Calculated properties

## Fe3CoPd3 [I4mm]
PBEsol results
average volume per atom: 12.8 A^3/atom

## In3Al3P2As4 [Cm], biaxially strained by +0.8% in the (010) plane
PBEsol results
average volume per atom: 24.8 A^3/atom

## Ti2BiAlO6 [P4/mmm], at 5 GPa
PBEsol results
average DOS within approximately ±0.2 eV of the Fermi level: 0.122 states/eV per atom

## SrPd2Sb2 [I4/mmm], pressure: 8 GPa
PBE results
average DOS within approximately ±0.2 eV of the Fermi level: 0.365 states/eV per atom

## CoCu2Ga [P4mm]
WC results
average DOS within approximately ±0.2 eV of the Fermi level: 0.524 states/eV per atom
Fermi velocity averaged over the Fermi surface: 3.811 10⁵ m/s
degree of spin polarisation around E_F: 11.51 %
maximum site-projected spin moment: 0.295 μB

## Mo4S4Se3Te [P3m1]
PET-OMAD-S+D3(BJ) (machine-learned potential) results
E_f: -0.82 eV per atom

## Zr2SeTe3 [P3m1], +1.2% axial strain in the [1-100] direction
rVV10 results
average strain perpendicular to the loading direction: -0.338 %

## CaBe2As2 [P-3m1]
CHGNet 0.3.0 (machine-learned potential) results
average volume per atom: 17.7 A^3/atom

## HfZrO4 [Pmn21], at 20 GPa
PBE results
calculated min. direct gap: 4.298 eV

## Fe3Co2Mn [P4/mmm]
PBEsol results
crystallographic density D_x: 8.649 g/cm³
mean nearest-neighbor separation: 2.414 Å
a: 2.782 Å
lattice parameter c: 8.442 Å
average distance from the Mn site to its 14 nearest neighbors: 2.575 Å

## TiSiO4 [C2], biaxially strained by -1% in the (001) plane
PBEsol results
average volume per atom: 20.1 A^3/atom

## PtPdTe2Se2 [Pm], pressure: 1 GPa
LDA results
average DOS within approximately ±0.2 eV of the Fermi level: 0.425 states/eV per atom

## alpha-LiAlO2 [R-3m], biaxially strained by +2.4% in the (0001) plane
SevenNet-l3i5 (machine-learned potential) results
E_strained − E_unstrained: 12.82 meV atom⁻¹
average in-plane stress (σ_xx + σ_yy)/2 (tensile > 0): 9.868 GPa

## Fe3TeO6 [R3], +1.5% axial strain in the [0001] direction
SevenNet-0 (machine-learned potential) results
average volume per atom: 11.7 A^3/atom

## Ge5Si3 [P3m1], +1% biaxial strain in the (0001) plane
GFN1-xTB (tight binding) results
average volume per atom: 23.8 A^3/atom

## MgZnO2 [Pmmn], biaxially strained by -1% in the (010) plane
PBEsol results
a: 2.978 Å
length of lattice vector b: 4.280 Å
lattice parameter c: 5.927 Å
crystallographic density D_x: 5.349 g/cm³
mean nearest-neighbor separation: 2.090 Å
shortest center-to-vertex distance in the Zn coordination polyhedron: 2.120 Å

## zincblende GaP
GFN1-xTB (tight binding) results
bulk modulus B: 69 GPa
measured: bulk modulus = 89.3 GPa

## GaYBi2 [P3m1]
LDA results
remark: doubtful
average DOS within approximately ±0.2 eV of the Fermi level: 0.078 states/eV per atom

## Zr3Cu [Pm-3m]
r2SCAN results
average volume per atom: 19.9 A^3/atom

## TiSnS4 [Pc]
PBE results
remark: doubtful: it relaxed to a cell whose proportions differ from the given one's by over 8%
average volume per atom: 21.4 A^3/atom

## SnGe7 [Pmm2]
PET-OMat-S (machine-learned potential) results
average volume per atom: 25.5 A^3/atom

## InAuSb2 [R3m]
rSCAN results
average DOS within approximately ±0.2 eV of the Fermi level: 0.626 states/eV per atom
Fermi velocity averaged over the Fermi surface: 6.047 10⁵ m/s

## Ag2CO3 [C2/m]
vdW-DF-cx results
average volume per atom: 12.5 A^3/atom
measured: Ag2CO3 (P21/m): volume = 12.57 Å³/atom (diffraction)

## Hf2ZrNbO8 [Pmm2], biaxially strained by -0.75% in the (001) plane
SevenNet-l3i5 (machine-learned potential) results
E_strained − E_unstrained: 2.129 meV atom⁻¹
average in-plane stress (σ_xx + σ_yy)/2 (tensile > 0): -3.982 GPa